Experiment gives O2 Ti1 (anatase, I41/amd) at ambient pressure a band gap of 3.23 eV. PBE gives O2 Ti1 (P42/nmc) (at 10 GPa) a calculated bandgap energy of 2.4 eV.

LDA gives Ba1 O3 Pb1 (Imma) (-1.5% uniaxial strain along [100], other dimensions held) a calculated bandgap energy of 0.4 eV.

SCAN gives Co1 Ge1 Ni1 Si1 (Pmc21) a calculated bandgap energy of 0.0 eV.

In experiments on unstrained Mo1 S4 W1 (alloy, P63/mmc), the band gap is 1.4 eV (photoluminescence at ambient conditions). r2SCAN gives Mo1 S4 W1 (P-6m2) (on the lattice of WVS4) a calculated bandgap energy of 0.8 eV.

PBEsol+D3(BJ) gives As1 Cd1 I1 Zn1 (R3m) a calculated bandgap energy of 0.0 eV.

LDA gives Pb4C3Ge (P3m1) a calculated bandgap energy of 0.0 eV.

PBE gives Fe4 Mn1 Nb1 (P-6m2) (+3% biaxial strain in the (0001) plane) a calculated bandgap energy of 0.0 eV.

PBEsol gives Ag1 In1 O1 (P-42m) a calculated bandgap energy of 0.0 eV.

LDA predicts that Al3 As4 In1 (P-43m) (on the lattice of InGa3As4) has a calculated bandgap energy of 1.2 eV.

revPBE+D3(BJ) predicts that Na2Li2OSe (R-3m) (on the lattice of Na2Li2OTe) has a calculated bandgap energy of 1.3 eV.

HSE06 predicts that Sr5W5Si6 (Cm) has a calculated bandgap energy of 0.0 eV.

HSE06@PBE gives Ba1 I1 P1 Pb1 (Pmm2) a calculated bandgap energy of 0.6 eV.

optB88-vdW predicts that Li1 Na1 Nb2 O6 (R3) has a calculated bandgap energy of 3.3 eV.

LAK predicts that Al1 Ga1 In2 O6 (Cm) has a calculated bandgap energy of 2.3 eV.

HSEsol gives In1 O4 Sc1 Zn1 (R3m) (on the lattice of InGaZnO4) a calculated bandgap energy of 3.7 eV.

WC gives Fe4 Ge1 Mg1 O8 (F-43m) (spins alternating (001) planes) a calculated bandgap energy of 0.0 eV.

GW (G₀W₀@PBEsol) gives Sc2Ge2S5 (P-3m1) a calculated bandgap energy of 1.2 eV.

As measured, Cu2Sb (P4/nmm) has a band gap of 0 eV (a metal, no gap). vdW-DF2 predicts that Cu2Sb (P4/nmm) has a calculated bandgap energy of 0.0 eV.

GW (G₀W₀@PBE) predicts that Cs2 F6 In1 Na1 (Fm-3m) has a calculated bandgap energy of 8.7 eV.

HSE06@PBE predicts that C1 O6 Sn2 (C222) (at 3 GPa) has a calculated bandgap energy of 3.4 eV.

LDA predicts that As5 In8 P3 (Pm) (Pm order with 46% unlike pairs) has a calculated bandgap energy of 0.0 eV.

LDA predicts that Ge1 Si1 Ta1 Ti1 (Pmmm) (+1% uniaxial strain along [100]) has a calculated bandgap energy of 0.0 eV.

Experiment gives unstrained Ge3 Ti5 (P63/mcm) a band gap of 0 eV (metallic, no gap). PBEsol gives Ge3 Ti5 (P63/mcm) (+2% biaxial strain in the (0001) plane, other dimensions held) a calculated bandgap energy of 0.0 eV.

HSE06 gives Ga2NAs (P-4m2) (+3.38% shear strain between [100] and [001]) a calculated bandgap energy of 0.0 eV.

Experimentally, Ge2 Ta1 (C40, P6222) has a band gap of 0 eV (a metal, no gap). PW91 gives Ge2 Ta1 (Pnma) a calculated bandgap energy of 0.0 eV.

In the lab, BeSe (F-43m) shows a band gap of 4.2 eV. TASK gives B3 BeSe a calculated bandgap energy of 3.9 eV.

LDA predicts that Cd2 S6 Se1 Te1 Zn6 (Pm) (+2% biaxial strain in the (100) plane) has a calculated bandgap energy of 0.4 eV.

GLLB-SC gives CdZnS2 (R3m) a calculated bandgap energy of 2.7 eV.

r²SCAN+D3(BJ) predicts that S2 Ta1 Te2 W1 (Cm) (+3% uniaxial strain along [010], other dimensions held) has a calculated bandgap energy of 0.0 eV.

HSE06 predicts that Ga1 In2 N4 Sc1 (Cm) (at 5 GPa) has a calculated bandgap energy of 2.2 eV.

LDA predicts that B2 Co1 Ni2 Pt1 (Fmm2) (on the lattice of FeCoNi2B2) has a calculated bandgap energy of 0.0 eV.

PBE gives SrMgHfZrO6 (Pmm2) a calculated bandgap energy of 3.0 eV.